Relaxed structures from a DFT study of interstitial Co in CaF2 (Fm-3m)

They can include metastable forms and reference structures, such as a clean host or a free molecule. Learned potentials proposed many of the starting structures, and made any amorphous part.

A periodic cell (Ca39CoF78, charge +1, atomic moments summing to 2 μB), relaxed in r2SCAN with forces of up to 0.11 eV/Å left:
118
Lattice="-8.1575 5.4383 8.1575 -8.1575 -8.1575 5.4383 8.1575 5.4383 8.1575" pbc="T T T"
F -1.354 -1.375 1.357
Ca -2.693 -0.031 2.694
F -4.021 1.299 4.024
F -4.073 -4.1 4.076
F -4.065 -1.411 4.066
F -1.355 -1.368 4.085
F -1.312 1.341 4.065
F 1.378 1.365 4.081
Ca -5.439 -5.41 5.448
Ca -2.704 -2.739 5.44
Ca -5.406 -0.137 5.408
Ca 0.021 -0.019 5.437
Co -5.438 2.72 5.439
Ca -2.58 2.685 5.404
Ca 2.72 2.718 5.438
F -4.133 1.414 6.696
F -6.744 1.47 6.748
F -4.183 4.024 6.741
F -6.792 -6.781 6.8
F -4.077 -4.065 6.806
F -6.793 -4.05 6.799
F -4.06 -1.352 6.803
F -1.355 -1.366 6.802
F -6.798 -1.322 6.8
F -1.361 1.339 6.8
F 1.358 1.352 6.799
F -1.393 4.073 6.797
F 1.338 4.071 6.792
F 4.06 4.072 6.796
F -6.855 4.139 6.852
Ca -8.14 -5.432 8.145
Ca 2.715 5.416 8.14
Ca -5.438 -2.714 8.171
Ca -8.168 -0.007 8.169
Ca -2.713 -0.005 8.164
Ca 0.002 2.714 8.163
Ca -5.47 2.753 8.298
F -9.519 -4.071 9.499
F -6.802 -4.073 9.52
F -4.077 -4.073 9.516
F -9.521 -1.363 9.515
F -6.801 -1.353 9.519
F -1.366 -1.353 9.512
F -4.088 -1.344 9.514
F 1.358 1.346 9.507
F -9.518 1.354 9.522
F -6.816 1.356 9.521
F -4.082 1.369 9.491
F -1.371 1.367 9.513
F -4.072 4.102 9.514
F -1.357 4.082 9.512
F 1.358 4.067 9.516
F 4.074 4.062 9.515
F -6.808 4.102 9.561
Ca -8.156 -2.712 10.877
Ca -2.74 -2.701 10.877
Ca -10.871 -0.005 10.877
Ca -5.441 -0.003 10.886
Ca -0.016 0.02 10.874
Ca -8.167 2.718 10.896
Ca -2.713 2.726 10.877
Ca 2.719 2.691 10.865
Ca -0.009 5.43 10.866
Ca -5.435 5.461 10.894
F -9.519 -1.368 12.236
F -6.803 -1.363 12.242
F -4.088 -1.356 12.225
F -1.364 -1.351 12.23
F -9.517 1.346 12.241
F -6.799 1.355 12.247
F -4.079 1.364 12.227
F -1.361 1.374 12.231
F 1.352 1.381 12.237
F -6.788 4.075 12.248
F -4.073 4.082 12.232
F -1.358 4.087 12.235
F 1.355 4.091 12.216
F -4.056 6.805 12.241
F -1.326 6.803 12.236
F -12.232 -1.372 12.255
F 1.465 6.854 12.293
Ca -10.868 -2.71 13.605
Ca -0.026 -2.689 13.621
Ca -8.165 -0.007 13.595
Ca -2.709 0.001 13.577
Ca -5.436 2.721 13.588
Ca -0.005 2.724 13.595
Ca -2.719 5.43 13.595
Ca -0.139 8.191 13.629
F -4.069 -1.383 14.912
F -1.358 1.362 14.95
F -9.521 -1.363 14.959
F -6.806 -1.381 14.958
F -12.235 -1.347 14.954
F -1.365 -1.346 14.958
F -9.507 1.353 14.958
F -6.794 1.351 14.982
F -4.06 1.364 14.953
F -6.79 4.063 14.958
F -4.074 4.071 14.954
F -1.353 4.08 14.956
F -4.074 6.789 14.952
F -1.356 6.79 14.972
F -1.407 9.534 14.969
Ca -5.407 -0.033 16.175
Ca -10.878 0.005 16.308
Ca -8.166 2.724 16.308
Ca -2.707 2.724 16.303
Ca -5.438 5.432 16.301
Ca -2.736 8.15 16.327
F -4.132 1.249 17.725
F -9.516 1.38 17.672
F -4.079 4.04 17.672
F -6.818 4.071 17.668
F -4.084 6.768 17.672
F -6.745 1.305 17.777
Ca -5.471 2.856 19.064
F -6.813 4.129 20.405

A periodic cell (Ca39CoF78, charge -1, atomic moments summing to 1.8 μB), relaxed in r2SCAN:
118
Lattice="-8.1575 5.4383 8.1575 -8.1575 -8.1575 5.4383 8.1575 5.4383 8.1575" pbc="T T T"
F -1.346 -1.344 1.356
Ca -2.67 0.056 2.759
F -1.208 -1.52 4.043
F -4.217 1.506 4.029
F -1.25 1.459 3.957
F -4.015 -4.258 4.082
F 1.365 1.355 4.076
Co -3.972 -1.279 4.715
Ca -5.421 -5.443 5.431
Ca -0.14 -0.023 5.432
F -2.641 0.07 5.384
Ca -2.733 2.574 5.428
Ca 2.693 2.7 5.444
Ca -2.465 -3.019 5.479
Ca -5.714 0.228 5.494
F -6.788 -6.786 6.791
F -4.017 -4.123 6.829
F -6.77 -4.048 6.775
F -6.885 -1.305 6.828
F 1.35 1.345 6.788
F -4.085 4.046 6.792
F -1.368 4.049 6.79
F -6.824 4.119 6.799
F 1.363 4.069 6.808
F 4.067 4.075 6.786
F -1.324 -1.542 6.867
F -4.192 -1.363 6.852
F -4.246 1.42 6.858
F -1.285 1.42 6.895
F -6.971 1.484 6.883
Ca -2.735 -0.011 8.014
Ca -8.124 -5.403 8.126
Ca -5.443 -2.715 8.146
Ca -2.728 5.391 8.14
Ca -8.212 -0.001 8.186
Ca 0.015 2.72 8.182
Ca -5.465 2.759 8.187
Ca 2.746 5.422 8.179
F -9.522 -4.074 9.51
F -6.798 -4.079 9.513
F -4.097 -4.094 9.519
F -9.522 -1.38 9.52
F -6.812 -1.372 9.521
F -4.077 -1.363 9.507
F -1.359 -1.357 9.511
F -6.79 1.335 9.524
F -1.38 1.344 9.531
F 1.347 1.344 9.509
F -9.53 1.358 9.519
F -4.081 1.353 9.509
F -6.807 4.095 9.52
F -4.096 4.074 9.533
F -1.371 4.053 9.516
F 1.356 4.082 9.527
F 4.093 4.089 9.496
Ca -8.169 -2.761 10.878
Ca -2.742 -2.701 10.857
Ca -10.879 -0.051 10.858
Ca -5.42 -0.019 10.858
Ca -0.013 0.008 10.862
Ca -8.119 2.688 10.853
Ca -2.728 2.696 10.869
Ca 2.717 2.715 10.891
Ca -5.458 5.442 10.898
Ca -0.05 5.438 10.868
F -12.232 -1.432 12.24
F -9.505 -1.421 12.238
F -6.77 -1.403 12.226
F -4.072 -1.36 12.233
F -1.367 -1.352 12.217
F -9.403 1.201 12.2
F -6.755 1.328 12.235
F -4.075 1.351 12.232
F -1.356 1.362 12.24
F 1.357 1.366 12.238
F -6.77 4.072 12.234
F -4.093 4.071 12.233
F -1.435 4.079 12.238
F 1.191 4.131 12.237
F 1.213 6.897 12.213
F -4.1 6.785 12.252
F -1.41 6.792 12.254
Ca -0.011 -2.698 13.593
Ca -8.088 -0.092 13.589
Ca -2.716 0.008 13.592
Ca -5.45 2.734 13.585
Ca -0.017 2.739 13.585
Ca -2.753 5.425 13.609
Ca -0.091 8.217 13.611
F -9.535 -1.418 14.939
F -4.061 -1.342 14.939
F -1.336 -1.324 14.902
F -6.776 1.363 14.936
F -4.071 1.373 14.938
F -12.237 -1.383 14.96
F -6.784 -1.384 14.959
F -9.385 1.177 15.044
F -1.352 1.377 14.951
F -6.816 4.077 14.956
F -4.102 4.075 14.963
F -1.396 4.086 14.963
F -4.103 6.8 14.962
F -1.429 6.805 14.96
F -1.396 9.546 14.969
Ca -10.89 -0.048 16.344
Ca -5.456 0.035 16.286
Ca -2.73 2.7 16.322
Ca -5.464 5.441 16.305
Ca -2.741 8.17 16.342
Ca -8.122 2.697 16.355
F -9.555 1.372 17.689
F -6.805 1.369 17.695
F -4.084 1.395 17.67
F -6.79 4.072 17.689
F -4.085 4.082 17.662
F -4.09 6.787 17.674
Ca -5.425 2.704 19.042
F -6.798 4.096 20.391

A periodic cell (Ca39CoF78, charge -3), relaxed in r2SCAN:
118
Lattice="-8.1575 5.4383 8.1575 -8.1575 -8.1575 5.4383 8.1575 5.4383 8.1575" pbc="T T T"
F -1.407 -1.36 1.35
Ca -2.718 -0.019 2.711
F -4.081 1.356 4.049
F -4.073 -4.076 4.077
F -4.068 -1.368 4.072
F -1.435 -1.368 4.068
F -1.412 1.357 4.061
F 1.234 1.391 4.073
Ca -5.429 -5.443 5.428
Ca -2.702 -2.725 5.428
Ca -5.414 0.004 5.426
Ca 0.001 0.008 5.438
Ca -2.728 2.713 5.436
Ca 2.718 2.651 5.427
F -6.876 -6.748 6.703
F -6.793 4.094 6.747
F -4.066 4.076 6.703
F -6.766 -4.083 6.809
F -4.074 -4.062 6.79
F -6.727 -1.374 6.788
F -4.044 -1.362 6.785
F -1.343 -1.371 6.789
F -6.748 1.342 6.761
F -4.055 1.348 6.762
F -1.355 1.376 6.775
F 1.343 1.372 6.833
F -1.346 4.076 6.786
F 1.361 4.062 6.801
F 4.079 4.076 6.797
Ca -2.676 -0.004 8.145
Ca -8.151 -5.455 8.156
Ca -5.405 -2.723 8.174
Ca -8.129 -0.065 8.164
Ca -0.015 2.724 8.186
Ca -5.444 2.67 8.258
F -4.082 4.134 9.249
F -6.998 4.064 9.305
F -6.877 1.218 9.413
F -3.979 1.281 9.407
F -9.495 -4.101 9.533
F -6.789 -4.08 9.518
F -4.054 -4.009 9.524
F -6.771 -1.402 9.525
F -1.338 -1.382 9.497
F -4.068 -1.341 9.505
F -9.526 1.332 9.545
F -1.288 1.317 9.465
F 1.4 1.365 9.516
F -1.341 4.088 9.502
F 1.368 4.073 9.516
F 4.062 4.075 9.509
F -9.509 -1.383 9.56
Ca -5.59 5.289 10.707
Ca -0.009 0.025 10.844
F -5.504 2.699 10.792
Ca -8.127 -2.727 10.884
Ca -2.737 -2.707 10.851
Ca -10.863 -0.004 10.887
Ca -5.415 0.151 10.87
Ca -8.04 2.663 10.853
Ca 2.737 2.717 10.864
Ca -0.021 5.43 10.895
Ca -2.945 2.922 10.993
F -4.306 7.056 12.014
F -12.237 -1.353 12.223
F -9.495 -1.361 12.237
F -6.788 -1.388 12.232
F -4.079 -1.397 12.222
F -1.373 -1.347 12.195
F -9.533 1.348 12.25
F -1.309 1.332 12.239
F 1.394 1.345 12.217
F -7.054 4.118 12.224
F 1.473 4.068 12.228
F 1.386 6.798 12.214
F -4.017 1.217 12.273
F -6.884 1.252 12.3
F -1.079 4.059 12.288
F -1.295 6.863 12.291
Co -3.978 4.989 12.367
Ca -5.324 2.896 13.362
Ca -0.051 -2.692 13.525
Ca -10.86 -2.705 13.588
Ca -5.433 -2.722 13.568
Ca -8.149 -0.009 13.62
Ca -2.715 0.01 13.588
Ca 0.043 2.66 13.584
Ca 0.045 8.171 13.593
Ca -2.459 5.335 13.819
F -12.233 -1.312 14.831
F -6.785 -1.392 14.945
F -4.083 -1.382 14.944
F -1.38 -1.383 14.943
F -1.377 9.538 14.92
F -9.492 -1.354 14.959
F -6.829 1.317 14.995
F -4.061 1.336 14.965
F -1.334 1.291 14.968
F -9.531 1.356 14.954
F -6.794 4.082 14.957
F -4.013 6.861 15.001
F -1.191 3.908 15.093
F -1.216 6.88 15.082
F -3.994 4.081 15.227
Ca -10.889 -0.061 16.317
Ca -5.438 0.011 16.269
Ca -8.124 2.709 16.283
Ca -2.713 2.662 16.331
Ca -5.406 5.433 16.274
Ca -2.7 8.163 16.333
F -4.077 1.331 17.653
F -9.496 1.373 17.664
F -6.775 1.367 17.663
F -6.789 4.084 17.658
F -4.063 6.793 17.692
F -4.063 4.064 17.767
Ca -5.429 2.715 19.029
F -6.803 4.09 20.347

A periodic cell (Ca39CoF78, charge -2, atomic moments summing to 1 μB), relaxed in r2SCAN:
118
Lattice="-8.1575 5.4383 8.1575 -8.1575 -8.1575 5.4383 8.1575 5.4383 8.1575" pbc="T T T"
F -1.417 -1.356 1.362
Ca -2.721 -0.011 2.718
F 1.357 1.373 4.035
F -4.082 -4.081 4.088
F -4.087 -1.37 4.073
F -1.451 -1.356 4.078
F -4.062 1.361 4.057
F -1.366 1.362 4.07
Ca -5.434 -5.45 5.445
Ca -2.705 -2.72 5.432
Ca -5.409 0 5.422
Ca 0.014 0.022 5.435
Ca -2.72 2.717 5.439
Ca 2.721 2.707 5.46
F -6.881 -6.791 6.701
F -6.787 4.094 6.727
F -4.069 4.079 6.704
F -6.769 -4.094 6.814
F -4.068 -4.072 6.794
F -6.736 -1.374 6.788
F -4.043 -1.359 6.789
F -1.329 -1.361 6.788
F -6.754 1.338 6.76
F -4.054 1.346 6.766
F -1.347 1.377 6.786
F 1.36 1.372 6.817
F -1.349 4.081 6.803
F 1.357 4.073 6.818
F 4.078 4.093 6.806
Ca -2.675 -0.002 8.143
Ca -8.137 -5.463 8.161
Ca -5.41 -2.715 8.166
Ca -8.123 -0.061 8.174
Ca -5.438 2.654 8.213
Ca -0.015 2.722 8.186
F -7.026 3.997 9.264
F -4.062 4.106 9.252
F -6.853 1.226 9.432
F -3.986 1.286 9.426
F -9.49 -4.101 9.538
F -6.792 -4.085 9.527
F -4.074 -4.001 9.513
F -6.769 -1.401 9.532
F -1.338 -1.365 9.498
F -4.069 -1.334 9.507
F -9.53 1.323 9.541
F -1.324 1.356 9.5
F 1.385 1.365 9.511
F -1.357 4.09 9.528
F 1.358 4.076 9.522
F 4.053 4.082 9.518
F -9.507 -1.381 9.56
Ca -5.637 5.202 10.618
Ca -0.01 0.031 10.85
Ca -8.085 2.65 10.846
F -5.471 2.746 10.844
Ca -8.131 -2.726 10.891
Ca -2.741 -2.699 10.851
Ca -10.875 -0.005 10.895
Ca -5.412 0.126 10.877
Ca 2.726 2.714 10.872
Ca -2.922 2.866 10.935
Ca -0.003 5.424 10.898
F -9.504 -1.361 12.24
F -6.791 -1.385 12.243
F -4.082 -1.371 12.23
F -1.379 -1.337 12.195
F 1.383 1.344 12.227
F -1.334 1.356 12.241
F -7.083 4.084 12.233
F 1.429 4.068 12.234
F 1.403 6.8 12.222
F -12.241 -1.357 12.258
F -6.89 1.241 12.29
F -9.538 1.348 12.25
F -4.011 1.27 12.301
F -1.175 4.06 12.297
F -1.265 6.833 12.272
F -3.985 7.061 12.334
Co -4.224 5.078 12.462
Ca -5.455 2.767 13.42
Ca -0.066 -2.699 13.512
Ca -10.863 -2.7 13.587
Ca -5.436 -2.712 13.585
Ca -8.167 -0.021 13.622
Ca -2.705 0.001 13.602
Ca 0.044 2.668 13.587
Ca 0.046 8.18 13.586
Ca -2.434 5.41 13.806
F -4.085 -1.365 14.949
F -1.378 -1.379 14.948
F -12.271 -1.339 14.941
F -1.386 9.539 14.919
F -9.514 -1.361 14.968
F -6.796 -1.375 14.955
F -6.805 1.343 14.959
F -1.336 1.311 14.972
F -9.512 1.365 14.955
F -4.07 1.358 14.954
F -6.772 4.073 14.95
F -4.018 6.839 15.032
F -1.219 3.953 15.061
F -1.221 6.882 15.078
F -3.954 4.085 15.177
Ca -10.865 -0.014 16.316
Ca -5.43 0.011 16.282
Ca -8.126 2.724 16.289
Ca -2.706 2.671 16.348
Ca -5.399 5.423 16.288
Ca -2.709 8.173 16.345
F -6.777 1.368 17.642
F -4.073 1.336 17.652
F -9.498 1.38 17.664
F -6.791 4.087 17.658
F -4.069 6.797 17.707
F -4.063 4.068 17.758
Ca -5.429 2.719 19.022
F -6.805 4.089 20.347

A periodic cell (Ca39CoF78, atomic moments summing to 2.7 μB), relaxed in r2SCAN:
118
Lattice="-8.1575 5.4383 8.1575 -8.1575 -8.1575 5.4383 8.1575 5.4383 8.1575" pbc="T T T"
F -1.353 -1.377 1.354
Ca -2.692 -0.032 2.694
F -3.989 1.267 3.993
F -4.077 -4.086 4.076
F -4.069 -1.405 4.071
F -1.349 -1.37 4.082
F -1.315 1.347 4.073
F 1.373 1.362 4.083
Ca -5.438 -5.425 5.445
Ca -2.713 -2.733 5.438
Ca -5.425 -0.085 5.428
Ca 0.015 -0.008 5.439
Co -5.437 2.719 5.438
Ca -2.632 2.706 5.426
Ca 2.72 2.718 5.438
F -6.794 -6.789 6.807
F -6.794 -4.073 6.797
F -4.08 -4.081 6.802
F -6.801 -1.37 6.802
F -4.069 -1.387 6.8
F -1.36 -1.36 6.794
F -4.027 1.307 6.82
F -1.329 1.35 6.801
F 1.366 1.359 6.799
F -4.056 4.131 6.846
F -1.346 4.08 6.801
F 1.359 4.075 6.792
F 4.066 4.075 6.794
F -6.851 1.343 6.853
F -6.887 4.172 6.883
Ca 2.718 5.427 8.144
Ca -8.144 -5.434 8.155
Ca -5.439 -2.722 8.163
Ca -8.169 -0.01 8.171
Ca -2.708 -0.011 8.168
Ca -5.45 2.733 8.242
Ca 0.006 2.717 8.159
F -9.486 -4.075 9.508
F -6.793 -4.079 9.52
F -4.084 -4.079 9.516
F -9.521 -1.365 9.524
F -6.797 -1.361 9.517
F -4.084 -1.357 9.515
F -1.359 -1.359 9.52
F -9.519 1.356 9.521
F -6.807 1.355 9.547
F -4.076 1.36 9.528
F -1.361 1.363 9.519
F 1.361 1.363 9.512
F -4.076 4.089 9.546
F -1.361 4.074 9.511
F 1.359 4.075 9.514
F 4.076 4.07 9.509
F -6.804 4.091 9.559
Ca -8.151 -2.717 10.879
Ca -2.734 -2.711 10.876
Ca -10.875 0.001 10.878
Ca -5.439 -0.003 10.881
Ca -0.007 0.014 10.876
Ca -8.159 2.715 10.889
Ca -2.718 2.721 10.88
Ca 2.719 2.706 10.869
Ca -5.436 5.448 10.89
Ca -0.01 5.425 10.864
F -9.514 -1.36 12.235
F -6.799 -1.361 12.231
F -4.083 -1.357 12.225
F -12.235 -1.338 12.246
F -1.369 -1.349 12.233
F -9.518 1.352 12.238
F -6.797 1.358 12.241
F -4.081 1.361 12.232
F -1.36 1.368 12.233
F 1.356 1.367 12.237
F -6.792 4.076 12.248
F -4.077 4.079 12.242
F -1.363 4.079 12.236
F 1.359 4.057 12.225
F 1.337 6.746 12.186
F -4.077 6.801 12.241
F -1.372 6.796 12.233
Ca -10.867 -2.706 13.607
Ca -0.027 -2.687 13.621
Ca -8.16 -0.002 13.591
Ca -2.716 0.003 13.584
Ca -5.437 2.722 13.592
Ca -0.001 2.718 13.594
Ca -2.724 5.435 13.594
Ca -0.086 8.171 13.607
F -6.802 -1.37 14.925
F -4.073 -1.373 14.913
F -6.801 1.359 14.944
F -4.069 1.364 14.926
F -1.354 4.083 14.949
F -12.237 -1.356 14.957
F -9.517 -1.356 14.96
F -1.365 -1.343 14.962
F -9.517 1.356 14.952
F -1.356 1.361 14.951
F -6.794 4.076 14.956
F -4.078 4.079 14.956
F -4.083 6.796 14.952
F -1.389 6.794 14.965
F -1.404 9.529 14.961
Ca -5.427 -0.014 16.229
Ca -10.883 0.002 16.313
Ca -8.17 2.73 16.304
Ca -2.706 2.729 16.301
Ca -5.438 5.441 16.309
Ca -2.732 8.152 16.318
F -4.025 1.376 17.619
F -9.548 1.369 17.671
F -6.849 1.411 17.651
F -6.809 4.106 17.671
F -4.076 4.089 17.669
F -4.082 6.792 17.675
Ca -5.452 2.805 19.043
F -6.808 4.124 20.401

A periodic cell (Ca39CoF78, charge +2, atomic moments summing to 3 μB), relaxed in r2SCAN:
118
Lattice="-8.1575 5.4383 8.1575 -8.1575 -8.1575 5.4383 8.1575 5.4383 8.1575" pbc="T T T"
F -1.36 -1.36 1.36
Ca -2.7 -0.028 2.701
F -4.078 -4.079 4.077
F -4.068 -1.353 4.07
F -1.362 -1.36 4.081
F -1.374 1.345 4.061
F 1.35 1.366 4.076
F -4.188 1.467 4.19
Ca -2.705 -2.732 5.439
Ca -5.44 -0.199 5.443
Ca 0.017 -0.017 5.43
Co -5.439 2.72 5.44
Ca -2.519 2.72 5.438
Ca 2.719 2.719 5.439
Ca -5.44 -5.411 5.456
F -6.692 1.47 6.695
F -4.189 1.472 6.694
F -6.691 3.973 6.687
F -4.185 3.975 6.686
F -6.799 -6.785 6.793
F -6.795 -4.056 6.8
F -4.085 -4.055 6.803
F -1.362 -1.358 6.798
F -6.815 -1.343 6.822
F -4.063 -1.342 6.82
F -1.372 1.341 6.81
F 1.349 1.357 6.792
F -1.373 4.093 6.818
F 1.351 4.072 6.799
F 4.087 4.072 6.802
Ca -8.141 -5.43 8.14
Ca 2.718 5.405 8.149
Ca -5.44 -2.728 8.192
Ca -8.179 -0.019 8.187
Ca -2.7 -0.019 8.186
Ca 0.017 2.711 8.175
Ca -5.439 2.72 8.359
F -9.528 -4.06 9.501
F -6.809 -4.077 9.526
F -4.07 -4.077 9.524
F -9.521 -1.362 9.519
F -6.797 -1.352 9.53
F -4.082 -1.353 9.531
F -1.36 -1.36 9.517
F -6.812 1.348 9.515
F -4.065 1.348 9.51
F 1.363 1.337 9.512
F -9.515 1.362 9.518
F -1.362 1.362 9.519
F -6.814 4.101 9.499
F -4.065 4.101 9.502
F -1.361 4.078 9.514
F 1.358 4.066 9.525
F 4.079 4.067 9.524
Ca -8.141 -2.702 10.886
Ca -2.738 -2.701 10.886
Ca -10.862 0.014 10.876
Ca -5.44 -0.018 10.905
Ca -0.017 0.014 10.876
Ca -8.175 2.72 10.892
Ca -2.704 2.719 10.891
Ca 2.718 2.692 10.859
Ca -0.021 5.41 10.857
Ca -5.439 5.472 10.886
F -12.226 -1.366 12.248
F -9.519 -1.357 12.233
F -1.36 -1.358 12.235
F -9.52 1.36 12.238
F -6.8 1.36 12.237
F -4.079 1.359 12.237
F -1.36 1.36 12.235
F 1.356 1.36 12.237
F -6.796 4.082 12.215
F -4.082 4.082 12.213
F -1.36 4.077 12.239
F 1.347 4.086 12.224
F -4.071 6.804 12.235
F -1.347 6.784 12.216
F -6.797 -1.363 12.261
F -4.082 -1.363 12.259
F 1.465 6.903 12.35
Ca -10.858 -2.691 13.615
Ca -0.02 -2.691 13.615
Ca -8.176 0.001 13.582
Ca -2.704 0 13.582
Ca -5.439 2.737 13.568
Ca -0.017 2.705 13.596
Ca -2.737 5.42 13.587
Ca -0.203 8.157 13.596
F -12.237 -1.347 14.947
F -6.798 4.072 14.941
F -4.08 4.071 14.944
F -4.069 6.795 14.947
F -9.518 -1.359 14.959
F -6.814 -1.381 14.971
F -4.065 -1.382 14.975
F -1.361 -1.359 14.956
F -9.517 1.358 14.953
F -6.814 1.372 14.963
F -4.066 1.371 14.96
F -1.364 1.356 14.955
F -1.356 4.081 14.954
F -1.35 6.778 14.971
F -1.347 9.531 14.974
Ca -5.44 0 16.115
Ca -10.895 0.009 16.298
Ca -8.18 2.739 16.286
Ca -2.699 2.739 16.286
Ca -5.439 5.447 16.28
Ca -2.737 8.149 16.333
F -9.507 1.379 17.662
F -6.816 4.062 17.653
F -4.063 4.063 17.651
F -4.083 6.775 17.672
F -6.691 1.247 17.779
F -4.187 1.249 17.779
Ca -5.439 2.919 19.03
F -6.811 4.073 20.402

A periodic cell (Ca20CoF40, charge +3, net moment 4 μB), relaxed in HSE06:
61
Lattice="-2.7192 5.4383 8.1575 8.1575 5.4383 2.7192 -8.1575 5.4383 -2.7192" pbc="T T T"
F -6.76 6.779 -1.342
Ca -5.398 5.419 -0.058
Ca -2.721 2.715 -0.022
Ca -0.044 5.418 0.025
Ca -2.719 8.168 -0.018
F -4.076 4.085 1.297
F -4.129 6.789 1.326
F -1.403 6.796 1.338
F 1.324 6.782 1.295
F -4.109 9.537 1.333
F -1.389 9.524 1.337
F 1.331 9.531 1.318
F -1.376 4.092 1.397
F 1.386 4.093 1.375
F -6.973 6.959 1.522
Ca 0.015 2.711 2.458
Ca 8.132 5.444 2.717
Ca -2.762 5.464 2.657
Ca 2.751 5.455 2.672
Co -8.148 8.15 2.687
Ca -5.2 8.166 2.712
Ca -0.054 8.156 2.653
Ca -2.742 10.87 2.667
F -7.004 9.343 3.865
F -9.391 9.398 3.924
F 1.36 6.796 4.012
F 4.083 6.794 4.027
F 1.367 9.523 4.013
F -4.036 12.231 4.035
F -4.115 6.791 4.087
F -1.414 6.782 4.055
F 6.792 6.783 4.086
F -4.125 9.542 4.095
F -1.411 9.512 4.058
F 1.213 3.921 4.211
F -1.191 12.379 4.206
F -1.16 3.903 4.257
Ca -0.006 5.722 5.427
Ca 2.771 8.156 5.366
Ca 0.002 10.589 5.418
Ca -2.949 13.61 5.413
Ca -2.77 8.162 5.474
Ca -5.393 10.907 5.465
F -1.171 12.426 6.581
F 1.203 12.381 6.616
F -6.784 9.537 6.721
F 4.125 9.541 6.744
F -4.082 6.793 6.808
F -1.361 6.819 6.828
F 1.414 6.783 6.788
F -4.083 9.524 6.824
F -1.367 9.541 6.832
F 1.412 9.512 6.783
F -6.754 12.238 6.785
F -4.022 12.228 6.797
Ca 0.056 8.161 8.189
Ca 2.742 10.87 8.169
Ca -0.021 13.603 8.368
F 1.387 9.53 9.502
F 4.098 9.534 9.505
F 1.363 12.23 9.459

A periodic cell (Ca20CoF40, charge +2, net moment 3 μB), relaxed in HSE06:
61
Lattice="-2.7192 5.4383 8.1575 8.1575 5.4383 2.7192 -8.1575 5.4383 -2.7192" pbc="T T T"
F -6.776 6.787 -1.364
Ca -2.719 2.722 -0.019
Ca -5.423 5.444 -0.023
Ca -2.719 8.16 -0.019
F -4.073 4.086 1.322
F -4.092 6.79 1.34
F -1.378 6.795 1.334
F 1.338 6.787 1.324
F -4.092 9.531 1.34
F -1.377 9.524 1.334
F 1.338 9.533 1.326
F -1.36 4.092 1.355
F 1.381 4.095 1.356
F -6.902 6.905 1.452
Ca 0.013 2.721 2.503
Ca -2.724 5.439 2.684
Ca 2.736 5.438 2.696
Co -8.158 8.16 2.7
Ca -5.243 8.161 2.712
Ca -0.039 8.159 2.665
Ca -2.723 10.881 2.684
F -9.413 9.415 3.948
F 1.363 6.8 4.029
F 4.085 6.796 4.041
F -6.912 9.415 3.955
F 1.363 9.518 4.029
F -4.063 12.225 4.037
F -4.096 6.787 4.081
F -1.391 6.8 4.056
F 6.798 6.789 4.073
F -4.095 9.533 4.081
F -1.39 9.518 4.056
F -1.243 3.972 4.167
F 1.256 3.974 4.173
F -1.245 12.343 4.164
Ca 0.001 5.652 5.42
Ca 2.754 8.16 5.381
Ca 0 10.668 5.418
Ca -5.435 10.877 5.435
Ca -2.915 13.597 5.407
Ca -2.754 8.16 5.457
F -1.256 12.346 6.665
F 1.244 12.347 6.671
F -4.084 6.795 6.797
F -1.363 6.802 6.808
F 1.39 6.802 6.782
F -6.797 9.531 6.765
F -4.084 9.524 6.797
F -1.363 9.52 6.809
F 1.391 9.52 6.782
F 4.096 9.533 6.757
F -6.78 12.234 6.785
F -4.066 12.227 6.78
Ca -2.735 10.882 8.142
Ca 0.038 8.161 8.173
Ca 2.724 10.881 8.155
Ca -0.013 13.599 8.334
F 1.378 9.524 9.503
F 4.092 9.53 9.498
F 1.361 12.228 9.483
Ca 5.424 10.876 10.861

A periodic cell (Ca20CoF40, charge +1, net moment 2 μB), relaxed in HSE06:
61
Lattice="-2.7192 5.4383 8.1575 8.1575 5.4383 2.7192 -8.1575 5.4383 -2.7192" pbc="T T T"
F -6.784 6.789 -1.42
Ca -2.722 2.718 -0.019
Ca -5.415 5.424 -0.029
Ca -2.723 8.157 -0.019
F -4.068 4.068 1.332
F 1.367 4.087 1.341
F -6.733 6.718 1.287
F -4.031 6.78 1.341
F -1.353 6.788 1.336
F 1.346 6.788 1.34
F -4.086 9.519 1.339
F -1.374 9.515 1.342
F -1.348 4.074 1.36
F 1.339 9.524 1.382
Ca 0.035 2.688 2.568
Ca -2.707 5.424 2.697
Ca 2.718 5.427 2.7
Ca 8.127 5.451 2.709
Ca -5.309 8.12 2.676
Ca -0.024 8.142 2.688
Co -8.161 8.157 2.699
Ca -2.723 10.877 2.695
F 4.075 6.785 4.047
F -6.921 9.465 4.007
F 1.309 3.95 4.109
F 1.35 6.746 4.056
F -4.087 6.786 4.073
F -1.388 6.803 4.058
F 6.781 6.792 4.075
F 1.364 9.441 4.058
F -4.117 9.521 4.061
F -1.387 9.516 4.051
F -9.589 9.595 4.113
F -4.047 12.231 4.058
F -1.243 12.286 4.112
F -1.31 4.034 4.163
Ca 2.743 8.14 5.401
Ca -2.75 8.174 5.438
Ca 0.032 10.735 5.385
Ca -5.441 10.876 5.424
Ca -2.856 13.632 5.443
Ca -0.039 5.578 5.453
F 1.303 12.28 6.675
F -1.316 12.364 6.729
F -4.096 6.807 6.787
F 1.381 6.797 6.786
F -1.371 6.872 6.78
F -6.787 9.521 6.764
F -4.082 9.528 6.791
F 1.381 9.51 6.78
F 4.08 9.527 6.765
F -1.356 9.567 6.782
F -6.789 12.237 6.777
F -4.078 12.233 6.78
Ca -2.724 10.886 8.137
Ca 2.7 10.889 8.141
Ca 0.018 8.172 8.15
Ca -0.041 13.625 8.271
F 1.347 9.525 9.502
F 4.025 9.534 9.498
F 1.342 12.239 9.479
